First-principles data

- Ti2O3 (Immm): r²SCAN+U atomic volume 11.3 Å³/atom [lab value: Ti2O3 (R-3c): volume 10.44 Å³/atom (diffraction)]
- K₂MgTe₂ (Ibam), Na_Mg center: the study of a defect (r²SCAN, against HSE06's band edges, with one trapped carrier's self-interaction removed) dopant formation energy at mid-gap 0.00 eV
- La₂Pd₂Al (Immm), (001) surface: RPBE (remark: on (001), nearest to Al) E_a(N₂(g) dissociative adsorption, RPBE) 0.98 eV, RPBE activation energy for N₂* dissociation 1.35 eV, transition-state energy E_TS for dissociative adsorption of N₂ with the RPBE functional 0.98 eV, RPBE dissociative adsorption energy of N₂ (adjacent fragments) -1.66 eV
- ScAg5 (P-62m): r2SCAN computed energy band gap 0.00 eV
- Pt7ZnGa4 (P4mm): r2SCAN total magnetic moment per atom 0.00 μ_B/atom
- FeNi2Cu (P4/mmm): r2SCAN ρ_calc 8.83 g/cm³, E_compound − E_competing phases 74 meV atom⁻¹, cohesive energy (E_coh) 4.48 eV atom⁻¹, density of states at the Fermi level 0.58 per eV per atom
- Ta2Co2GeSi (P-4m2), (110) surface, no spin: r2SCAN surface energy σ 3.01 J m⁻²
- LiCu3 (P63/mmc), (10-11) surface: r2SCAN surface energy σ 1.32 J m⁻²
- Hf₆Pb₃C₄ (P6₃/mmc): r2SCAN atomic volume 17.7 Å³/atom
- Nb₄₉Ge₂₃ (Pm): r2SCAN ρ_calc 8.34 g/cm³, E_compound − E_competing phases 31 meV atom⁻¹, cohesive energy (E_coh) 6.08 eV atom⁻¹, density of states at the Fermi level 0.42 per eV per atom
- CsCoGaRuO₆ (C222₁): r²SCAN+rVV10 bulk modulus 65 GPa
- Sr₃SnTe₄ (R3̄m): HSE06 heat of formation -1.51 eV atom⁻¹
- lithium zirconium oxide (C2/c): HSE06 computed lowest direct bandgap 6.02 eV, computed SOC-corrected band gap 5.83 eV
- InGaS3 (R3m), (11-20) surface: r²SCAN+rVV10 surface energy σ 0.59 J m⁻²
- SrAc₂O₄ (I4̄2d): r2SCAN ρ_calc 8.61 g/cm³, E_compound − E_competing phases 75 meV atom⁻¹, cohesive energy (E_coh) 6.23 eV atom⁻¹
- Mn₃WN₄ (Pmn2₁), compare: mixture: LDA DFT-LDA atomic volume 9.36 Å³/atom, LDA formation energy -0.508 eV atom⁻¹, maximum local magnetic moment (LDA) 0.00 μB
- PuMo₆S₈ (R3̄): r2SCAN ρ_calc 6.49 g/cm³, E_compound − E_competing phases -56 meV atom⁻¹, cohesive energy (E_coh) 5.10 eV atom⁻¹, density of states at the Fermi level 0.38 per eV per atom
- MnC₂H₃PO₆·2H₂O (P2₁/c): r²SCAN+U+rVV10 atomic volume 8.7 Å³/atom [lab value: volume 8.90 Å³/atom (130 K, diffraction)]
- Ba₅Ge₃O (P4/ncc), (102) surface: r²SCAN+rVV10 electron work function 2.11 eV
- ScGaO₃ (Pnma): r2SCAN atomic volume 10.0 Å³/atom
- ZnSbO₃F (Cm), (010) surface: HSE06, as a correction to r²SCAN+rVV10 (remark: a learned potential puts a cut that couldn't be used 0.33 J/m² lower) IP (HSE06) 9.26 eV, EA (HSE06) 6.22 eV
- NiIrWO₆ (Cmm2): r2SCAN atomic volume 10.7 Å³/atom
- Mo₆Os₇Pt₂N₃ (Cm): r2SCAN bulk modulus 359 GPa
- MgGa2GeN4 (I-42m): HSE06 computed energy band gap 3.40 eV